Calculated properties

Calculations on a SrYNi(010) slab in Cmcm with RPBE yield an adsorption energy of H by RPBE of -0.58 eV, an adsorption energy of CH3 by RPBE of 0.48 eV and an adsorption energy of H less that of CH3 by RPBE of -1.06 eV. Calculations on a ZrMnGe(101) slab in Pnma with r2SCAN (remark: on (101), nearest to Mn) yield an energy of H2's fragments side by side in r2SCAN of -2.16 eV. Calculations on CdTiO3 in Pna21 (ion: O, by: vacancy, directions: 3) with a search for hops corrected in HSE06 (with a learned potential, which alone relaxed some or all structures) (remark: here with no correction for the supercell's size) yield a migration barrier for O by vacancies in all three directions, by HSE06 of 0.39 eV. With r2SCAN+rVV10, we obtain for Cu₂SnSeS₂ in Cmc2₁ a magnetic moment of 0.00 μB per atom. Calculations on Y₄Ga₃Si in Pmm2 with r2SCAN yield a formation energy of -0.81 eV per atom. With HSE06, we obtain for Li₂MgSiSe₄ in Pmn2₁ a calculated band gap of 3.49 eV. Calculations on Ta₄Nb₂C₅ in C2/m with LDA yield a density of 12.58 g/cm³, an energy above competing phases of 4 meV/atom and a states at Fermi level of 0.33 per eV per atom. With r2SCAN+rVV10, we obtain for a MgZn₄Te₅(101̄0) slab in P3m1 a semilocal electron affinity of 3.66 eV and a semilocal ionisation energy of 5.47 eV. With LDA, we obtain for ZrOs in Pm3̄m a shear modulus of 108 GPa and a Young's modulus of 281 GPa. Calculations on MgHg₄In₂Te₈ in I4̄m2 with r2SCAN+rVV10 yield a formation energy of -0.38 eV per atom. Calculations on cubic perovskite europium(II) titanate with r2SCAN yield a bulk modulus of 196 GPa. As measured, it has a bulk modulus of 180.9 GPa (cubic perovskite, powder, 300 K, high-pressure x-ray diffraction). With r2SCAN+U, we obtain for RbCrF₆ in R3̄ a volume of 14.9 Å³ per atom. With r2SCAN+rVV10, we obtain for HfNb₂C₃ in P3̄m1 a density of 9.57 g/cm³, an energy above competing phases of -4 meV/atom, a cohesive energy of 8.06 eV/atom and a states at Fermi level of 0.25 per eV per atom. Calculations on Mn₄Co₄GeSi₃ in Pm with r2SCAN yield a shear modulus of 85 GPa and a Young's modulus of 219 GPa. With r2SCAN, we obtain for Pd₂AgAl in P4/mmm a volume of 15.1 Å³ per atom. Calculations on the (101) surface of BiThTe in P4/nmm with r2SCAN yield a surface energy of 0.62 J/m². With r2SCAN, we obtain for Fe7Co4Ga in P4/mmm a largest atomic moment of 2.99 μB, a magnetisation of 2.14 T, a size of the spin polarisation at Fermi level of 19 % and a lead of parallel spins over the best other order of 147 meV per magnetic atom. With HSE06, as a correction to r2SCAN+rVV10, we obtain for a Mg₂HgTe₃(010) slab in Cc an ionisation energy by HSE06 of 6.09 eV and an electron affinity by HSE06 at the most stable face of 4.01 eV. Calculations on ZrCuSiAs-type LaZnAsO with r2SCAN (remark: no self-trapped carrier was found) yield a hole self-trapping energy of 0.00 eV. Calculations on a neutral Te-site vacancy in NaSn₂Te₃ in C2/m (Te-rich) with r2SCAN+rVV10 yield a formation energy of 1.05 eV. Calculations on a Zr₃ZnN(130) slab in Cmcm with r2SCAN yield an adsorption energy of F by r2SCAN of -2.893 eV. Calculations on Sn at the In position in In₃GaO₆ in R3̄ with the study of a defect (r2SCAN, against HSE06's band edges) yield a defect's formation energy in mid-gap, under the growth that favours it of -1.45 eV. Calculations on cadmium(II) selenide (CdSe) in P6₃mc with r2SCAN+rVV10 yield a density of 5.60 g/cm³, an energy above competing phases of -376 meV/atom and a cohesive energy of 2.74 eV/atom. In experiments on CdSe (cadmoselite, wurtzite type, P63mc), the density is 5.66 g/cm³ (X-ray density). With r2SCAN+rVV10, we obtain for a Tl₂MnCl₄(110) slab in I4/mmm a surface energy of 0.31 J/m². Calculations on an Al₂SiTe(110) slab in I4̄2d with band alignment in G0W0 (on r2SCAN's bands) (remark: about 0.6 eV less on a face of like energy) yield an electron affinity by G0W0 at the most stable face of 4.00 eV. Calculations on a pyrochlore iridate Nd₂Ir₂O₇(110) slab with r2SCAN yield a surface energy of 1.50 J/m². With r2SCANh, we obtain for Ag₁₆ZnB₁₅Se₃₂ in I4̄ a calculated band gap of 0.00 eV. With r2SCAN, we obtain for GeSi7O16 in P3121 a magnetic moment of 0.00 μB per atom. Calculations on CaLaGaTiO₆ in Pc with r2SCAN+U yield a formation energy of -3.25 eV per atom. Calculations on a SrCu₂O₂(100) slab in I4₁/amd with r2SCAN+rVV10 yield an ionization energy of 3.82 eV. Calculations on ZnTi8Sn7F48 in Fm-3m with PBE0 yield a volume of 18.9 Å³ per atom. With r2SCAN, we obtain for Bi₈Zn₁₆NbV₇O₄₈ in P1 a volume of 13.1 Å³ per atom.